DFT results

Within GFN1-xTB (tight binding), rhombohedral Bi$_2$Se$_3$ is found to have an elastic constant C44 of 16.03 GPa and a Poisson's ratio (Hill average) of 0.331.
Within PET-OMAD-S (machine-learned potential), MoCo (P4/mmm) is found to have a lowest optical phonon at the zone centre (negative if imaginary) of 179.2 cm⁻¹.
KNi$_2$Se$_2$ (I4/mmm) (+2.4% (001) biaxial strain, out-of-plane dimension fixed) was studied in PBEsol, where its density of states within about 0.2 eV of the Fermi level equals 1.105 states/eV per atom, its energy relative to the unstrained cell equals 7.363 meV/atom and its mean in-plane stress, positive in tension equals 2.401 GPa.
TiPdSi$_4$ (R$\bar{3}$m) was studied in LDA (remark: doubtful: it includes the strain energy of another functional's geometry), where its energy of formation equals -0.37 eV per atom.
ZnSiN$_2$ (P3m1) (uniaxial strain ∥ [1$\bar{1}$00]: -0.8%) was studied in PBEsol, where its volume equals 10.4 Å³ per atom.
Ca$_2$Au$_2$Pb (P4/mbm) (uniaxial strain ∥ [110]: +2%) was studied in LDA, where its density of states within about 0.2 eV of the Fermi level equals 0.441 states/eV per atom.
InGaAlSb$_3$ (P3m1) was studied in PET-OMat-S (machine-learned potential) (remark: without LO-TO splitting), where its top optical phonon equals 301 cm⁻¹.
CuNiSe$_2$ (P3m1) ((0001) plane strained biaxially by -2%) was studied in LDA, where its density of states within about 0.4 eV of the Fermi level equals 0.537 states/eV per atom.
wurtzite HgTe (P = 0.5 GPa) was studied in PBEsol, where its enthalpy relative to the P3221 structure equals -17.00 meV/atom.
Within SCAN, NaCl-type KI is found to have a Poisson's ratio (Hill average) of 0.280, a longitudinal speed of sound in a polycrystal of 2.685 km/s, a transverse speed of sound in a polycrystal of 1.485 km/s and an elastic Debye temperature of 139.6 K. In the lab, it shows a Poisson's ratio of 0.29 (NaCl structure, polycrystal, 298 K, Voigt-Reuss-Hill average of single-crystal constants, from single-crystal elastic constants), a longitudinal speed of sound of 2.57 km/s (298 K), a transverse speed of sound of 1.375 km/s (rock salt, single crystal, 300 K, Hill average of single-crystal constants, ultrasonic pulse) and a Debye temperature of 129 K (from elastic constants, ultrasonic elastic constants at low temperature).
zinc-blende BeS (F-43m) (-2% uniaxial strain along [001]) was studied in r2SCAN, where its hole mass (harmonic mean over directions) equals 0.458 m_e, its energy relative to the unstrained cell equals 2.312 meV/atom and its uniaxial stress, positive in tension equals -2.518 GPa.
Within PBEsol, ordered In$_{0.75}$Ga$_{0.25}$Sb (Pmm2) is found to have a lowest optical phonon at the zone centre (negative if imaginary) of 37.44 cm⁻¹.
Within PBE, ordered W$_{0.75}$Mo$_{0.25}$O$_3$ (P4mm) (P = 12 GPa) (remark: doubtful) is found to have a hole mass (harmonic mean over directions) of 1.595 m_e.
YTaO$_4$ (P$\bar{4}$m2) (P = 4 GPa) was studied in AM05, where its theoretical band gap equals 2.29 eV. When YTaO4 (phase not stated) at ambient pressure is measured, the optical gap is 5.1 eV (absorbance spectrum).
Within PET-OMAD-S (machine-learned potential), SiHfSe4 (Cmmm) is found to have a volume of 22.8 Å³ per atom.
rhombohedral AgBiSe$_2$ was studied in PBE, where its theoretical smallest direct gap equals 0.878 eV.